Simulation summary

We ran DFT-r2SCAN on SnCaF6 (space group R-3) and found that its electronic permittivity is 1.92, its ionic permittivity is 2.75, its refractive index is 1.38, its birefringence is 0.005, its reflectance below the gap is 0.026 and its electronic polarisability is 7.65 Å³ per formula unit.
When KBrF6 (space group R-3m) is calculated with DFT-r2SCAN (remark: has imaginary modes; without LO-TO splitting), the highest zone-center phonon is 566 cm⁻¹. In the lab, KBrF6 (R-3) shows a highest zone-centre phonon of 566 cm⁻¹ (powder, Raman spectroscopy at room temperature).
When La2SrF8 (space group Cm) is calculated with DFT-r2SCAN (remark: without LO-TO splitting), the highest zone-center phonon is 419 cm⁻¹.
We ran DFT-r2SCAN on AlCuGeS4 (space group I-4) (for T = 300 K) and found that its lattice thermal conductivity within one 100 nm grain (a) is 4.1 W/(m K), its lattice thermal conductivity within one 100 nm grain (b) is 4.1 W/(m K) and its lattice thermal conductivity within one 100 nm grain (c) is 3.9 W/(m K).
We ran r²SCAN+U on Pr2NiO4 (space group P42/ncm) and found that its mean phonon frequency (Pr) is 138 cm-1, its mean phonon frequency (Ni) is 253 cm-1 and its mean phonon frequency (O) is 373 cm-1.
When CrMnZnS4 (space group Imma) is calculated with DFT-r2SCAN (remark: without LO-TO splitting), the highest zone-center phonon is 376 cm⁻¹.
We ran HSE06 + SOC on free carriers (electrons) in CsCl-type AgF and found that its Seebeck coefficient at 300 K (doping 1e+18 per cm³) is -362 μV/K, its Seebeck coefficient at 300 K (doping 1e+19 per cm³) is -176 μV/K and its Seebeck coefficient at 300 K (doping 1e+20 per cm³) is -50 μV/K.
We ran r²SCAN+U on Mg7NiO8 (space group P4/mmm) and found that its rms displacement along one axis at 0 K (Mg) is 0.047 Å, its rms displacement along one axis at 0 K (Ni) is 0.037 Å and its rms displacement along one axis at 0 K (O) is 0.051 Å.
When CrSe2O6 (space group P21/c) is calculated with r²SCAN+U and HSE06, the highest polar longitudinal frequency is 833 cm-1.
We ran DFT-r2SCAN on CuGd3SiS7 (space group P63) (for T = 300 K) and found that its median free path (heat carriers) is 52 nm, its median speed (heat carriers) is 2.4 km/s and its median lifetime (heat carriers) is 19 ps.
We ran DFT-r2SCAN on CuY3SiS7 (space group P63) and found that its theoretical band gap is 2.06 eV.
When Zr3TiO8 (space group I-42m) is calculated with DFT-r2SCAN (remark: signs depend on the cell's orientation), the Pockels coefficient (r41) is -2.03 pm/V and the Pockels coefficient (r63) is 0.15 pm/V.